{"compound": "CaF2-type platinum dialuminide", "method": "DFT (PBE)", "V/N [A^3/atom]": 17.5, "expt.": "volume = 17.20 Å³/atom (diffraction)"}
{"compound": "W3Mo", "space_group": "R-3m", "system": "(11-20) plane strained biaxially by +1.2%", "method": "r2SCAN meta-GGA", "V/N [A^3/atom]": 16.1}
{"compound": "MnRhGe", "space_group": "P-62m", "system": "-2% uniaxial deformation along [1-100]", "method": "DFT (PBEsol)", "V/N [A^3/atom]": 14.3, "expt.": "unstrained MnRhGe (Ima2): volume = 14.71 Å³/atom (diffraction)"}
{"compound": "Zr6Mn6CuZn16", "space_group": "Fm-3m", "method": "DFT (PBE)", "V/N [A^3/atom]": 16.0}